Q: What does r²SCAN give for AsB2InNP (Pm, no. 6)?
A: The mass per unit volume is 5.132 g/cc, the mean nearest-neighbour (NN) spacing is 1.878 Å, the length of lattice vector a is 5.846 Å, the unit-cell edge length b is 3.375 Å, the length of lattice vector c is 8.409 Å and the β (conventional cell) is 90.05 °.

Task: estimate the HSE06+BSE result for Mg4O8SnTi (P-1, no. 2) (-1.5% biaxial strain in the (001) plane).
Answer: binding energy E_b of the lowest-energy direct exciton 1.302 eV, lowest optically allowed excitonic transition energy 3.511 eV and index of refraction n at a wavelength of 589 nm accounting for electron-hole attraction 1.994

Q: What does r²SCAN give for CrFeRu2Ta2 (C2/m, no. 12) (+4.5% uniaxial strain along [100], other dimensions held)?
A: The magnetic moment is 0.5 μB/atom.

Task: estimate the SCAN result for Li3Nb2Pt (Pmm2, no. 25) (remark: doubtful: it includes the strain energy of another functional's geometry).
Answer: formation enthalpy 0.1 eV atom⁻¹

Q: What does r²SCAN give for Be2Cd3S4Te (R3m, no. 160)?
A: The hole effective mass (harmonic mean over directions) is 0.404 mₑ.

Q: What does GGA-PBEsol give for PtAu4Zn4 (I4/mmm)?
A: The density of states within about 0.2 eV of the Fermi energy is 0.339 states/eV per atom.

Task: estimate the GGA-PBEsol result for NbNi7 (Fm-3m, no. 225).
Answer: formation enthalpy -0.1 eV atom⁻¹

Q: What does GGA-PBEsol give for TbRu4Au (F-43m) (on the lattice of TbMn4Au)?
A: The mean nearest-neighbour (NN) spacing is 2.596 Å and the average nearest-neighbor distance at the 6-coordinate Ru site is 2.462 Å.

Task: estimate the GGA-PBEsol result for GePt7Si6 (P4/mmm, no. 123).
Answer: calculated band-gap energy 0.0 eV

Task: estimate the GGA-PBEsol result for Pu2Co (P-62m) (+2.4% biaxial strain in the (0001) plane).
Answer: average volume per atom 19 Å³/atom

Q: What does r²SCAN give for TaAu (P4/mmm)?
A: The density of states within about 0.2 eV of the Fermi energy is 0.609 states/eV per atom, the Fermi velocity averaged over the Fermi surface is 6.724 10⁵ m/s, the G_Hill is 80.01 GPa, the E_VRH is 213.2 GPa, the C11 is 326.4 GPa and the C12 is 133.1 GPa.

Q: What does HSE give for Bi2MgSn (P4/mmm, no. 123)?
A: The calculated band-gap energy is 0.0 eV.

Q: What does TM give for Co4MoNb5Ni2 (Imm2, no. 44)?
A: The density of states within about 0.4 eV of the Fermi energy is 0.961 states/eV per atom, the spin polarisation of the electronic states near the Fermi level is 10.26 % and the maximum spin magnetic moment on a single atom is 0.967 μB.

Task: estimate the SCAN result for LaPd4Zn (F-43m, no. 216) (remark: doubtful: it includes the strain energy of another functional's geometry).
Answer: formation enthalpy -0.6 eV atom⁻¹

In the lab, GeO2 (rutile, P42/mnm) shows a band gap of 4.68 eV (10 K, optical absorption).
Task: estimate the HSE result for fluorite-type germanium dioxide.
Answer: calculated band-gap energy 1.2 eV

Task: estimate the HSE06+D3 result for ordered Al0.25In0.75Br3 (C2, no. 5) (+2.4% biaxial strain in the (100) plane).
Answer: calculated band-gap energy 3.7 eV

Q: What does N12 give for O6PtSiSr2 (I4/m, no. 87)?
A: The calculated band-gap energy is 0.6 eV.

Q: What does r²SCAN+D3(BJ) give for Br2C4F6Te (C2/c, no. 15) (remark: doubtful)?
A: The hole effective mass (harmonic mean over directions) is 2.365 mₑ.

In the lab, ZrTiO4 (alloy, Pbcn) shows a band gap of 3.65 eV (diffuse reflectance at room temperature).
Task: estimate the r²SCAN result for ZrTiO4 (Pmmm).
Answer: calculated lowest direct bandgap 2.280 eV

Q: What does GGA-PBEsol give for Br2Pb3Te2 (C2/m, no. 12)?
A: The elastic Debye temperature θ_D is 112.9 K.

Q: What does HSE give for ordered Pt3Al0.5In0.5 (I4/mmm, no. 139)?
A: The calculated band-gap energy is 0.0 eV.

Q: What does HSE give for CrKO6Te (P312, no. 149) (at 5 GPa)?
A: The calculated band-gap energy is 2.4 eV.

Task: estimate the optB88-vdW result for C4CsCu2K (P4/mmm, no. 123) (+1.5% biaxial strain in the (001) plane).
Answer: calculated band-gap energy 2.0 eV

Q: What does PET-OMAD-S (machine-learned potential) give for CaGa8Y3 (R3m, no. 160)?
A: The C44 is 50.01 GPa, the VRH Poisson's ratio is 0.213, the polycrystalline longitudinal elastic wave velocity v_l is 4.604 km s⁻¹, the polycrystalline transverse sound velocity is 2.781 km s⁻¹ and the elastic Debye temperature θ_D is 341.8 K.

Q: What does GGA-PBEsol give for MgBe3Ge4P8 (C2)?
A: The hole effective mass (harmonic mean over directions) is 0.301 mₑ.

Task: estimate the GAM result for C10H12Cl2CuN4O2 (P-1, no. 2) (remark: doubtful: it includes the strain energy of another functional's geometry).
Answer: formation enthalpy -0.2 eV atom⁻¹

Task: estimate the SevenNet-l3i5 (machine-learned potential) result for AgCaSe2 (P4/mmm, no. 123).
Answer: average volume per atom 24 Å³/atom

Task: estimate the r²SCAN result for Bi2CaNa4 (R-3m, no. 166).
Answer: conduction-band effective mass 0.06 mₑ

Task: estimate the PET-OMat-S (machine-learned potential) result for In7Te (Fm-3m, no. 225).
Answer: average volume per atom 29 Å³/atom

Task: estimate the HSE result for Eu2FH3 (P-3m1, no. 164) (remark: doubtful).
Answer: calculated band-gap energy 1.1 eV

Task: estimate the DFT-LDA result for a nanosheet of tin selenide.
Answer: ionisation energy 4.4 eV

Q: What does HSE give for calcium orthogermanate (I4/mmm, no. 139) (at 16 GPa)?
A: The calculated band-gap energy is 6.1 eV.